Simulation summary

monoclinic HgSc2Se2Te2 (space group No. 5) / DFT (PBEsol) (remark: without LO-TO splitting) / highest-frequency Γ mode without LO–TO splitting 279 cm⁻¹
cubic K2YO6I (space group No. 225), +2% biaxial strain in the (001) plane / MACE-MPA-0 (machine-learned potential) (remark: without LO-TO splitting) / highest-frequency Γ mode without LO–TO splitting 681 cm⁻¹
rhombohedral dibismuth triselenide, -4.5% uniaxial strain along [0001] / PET-OMAD-S+D3(BJ) (machine-learned potential) (remark: without LO-TO splitting) / highest-frequency Γ mode without LO–TO splitting 181 cm⁻¹ [observed: unstrained Bi2Se3 (R-3m): highest zone-centre phonon 173 cm⁻¹ (Raman)]
NaCl-type thallium monoiodide / PBEsol+SOC (remark: without LO-TO splitting) / highest-frequency Γ mode without LO–TO splitting 53 cm⁻¹ [observed: TlI (CsCl type, Pm-3m): zone-centre TO phonon 52 cm⁻¹]
monoclinic Cu3AsTe2Se2 (space group No. 5) / DFT (PBEsol) (remark: without LO-TO splitting) / highest-frequency Γ mode without LO–TO splitting 221 cm⁻¹
tetragonal PTe (space group No. 139) / PET-OMat-S (machine-learned potential) (remark: without LO-TO splitting) / highest-frequency Γ mode without LO–TO splitting 391 cm⁻¹
tetragonal Ga3P2Sb (space group No. 115) / hybrid DFT (HSE06) (remark: without LO-TO splitting) / highest-frequency Γ mode without LO–TO splitting 368 cm⁻¹ [observed: Ga3P2Sb (alloy, F-43m): highest zone-centre phonon 335 cm⁻¹ (film, Raman scattering)]
triclinic Sc4La3BiO12 (space group No. 1), +1% biaxial strain in the (001) plane / DFT (PBEsol) (remark: without LO-TO splitting) / highest-frequency Γ mode without LO–TO splitting 673 cm⁻¹
orthorhombic LaAuSe2 (space group No. 58) / hybrid DFT (HSE06) (remark: without LO-TO splitting) / highest-frequency Γ mode without LO–TO splitting 229 cm⁻¹
ScZn2 (space group P6/mmm), -3% biaxial strain in the (0001) plane / DFT (PBEsol) (remark: without LO-TO splitting) / highest-frequency Γ mode without LO–TO splitting 260 cm⁻¹
orthorhombic CsAgO2 (space group No. 47) / DFT (LDA) (remark: without LO-TO splitting) / highest-frequency Γ mode without LO–TO splitting 571 cm⁻¹
orthorhombic distrontium stannate (space group No. 64), -3% biaxial strain in the (100) plane, other dimensions held / hybrid DFT (HSE06) (remark: without LO-TO splitting) / highest-frequency Γ mode without LO–TO splitting 832 cm⁻¹
cubic CaMgScIn (space group No. 216) / PET-OMAD-S (machine-learned potential) (remark: without LO-TO splitting) / highest-frequency Γ mode without LO–TO splitting 225 cm⁻¹
tetragonal BePbSb2 (space group No. 122) / PET-OMAD-S (machine-learned potential) (remark: without LO-TO splitting) / highest-frequency Γ mode without LO–TO splitting 494 cm⁻¹
monoclinic HfSnO4 (space group No. 11) / DFT (PBEsol) (remark: without LO-TO splitting) / highest-frequency Γ mode without LO–TO splitting 946 cm⁻¹
Rh5Zn (space group P4/mmm) / DFT (PBEsol) (remark: without LO-TO splitting) / highest-frequency Γ mode without LO–TO splitting 245 cm⁻¹
tetragonal CdZn2WAs4 (space group No. 121) / hybrid DFT (HSE06) (remark: without LO-TO splitting) / highest-frequency Γ mode without LO–TO splitting 271 cm⁻¹
monoclinic Ba2SrCaC4O12 (space group No. 6) / DFT (r2SCAN) (remark: without LO-TO splitting) / highest-frequency Γ mode without LO–TO splitting 1528 cm⁻¹
tetragonal Hf2CO (space group No. 123) / DFT (PBEsol) (remark: without LO-TO splitting) / highest-frequency Γ mode without LO–TO splitting 551 cm⁻¹
monoclinic BaSrY2Se6 (space group No. 8) / DFT (r2SCAN) (remark: without LO-TO splitting) / highest-frequency Γ mode without LO–TO splitting 225 cm⁻¹
monoclinic YScGe2O7 (space group No. 5) / SevenNet-0+D3(BJ) (machine-learned potential) (remark: without LO-TO splitting) / highest-frequency Γ mode without LO–TO splitting 855 cm⁻¹
MnP-type vanadium(II) sulfide, +0.5% biaxial strain in the (001) plane / DFT (PBEsol) (remark: without LO-TO splitting) / highest-frequency Γ mode without LO–TO splitting 410 cm⁻¹
rhombohedral Sn3GeSi6 (space group No. 160) / DFT (r2SCAN) (remark: without LO-TO splitting) / highest-frequency Γ mode without LO–TO splitting 464 cm⁻¹
MgZrTeO6 (space group P312), +3% biaxial strain in the (11-20) plane, other dimensions held / DFT (PBEsol) (remark: without LO-TO splitting) / highest-frequency Γ mode without LO–TO splitting 634 cm⁻¹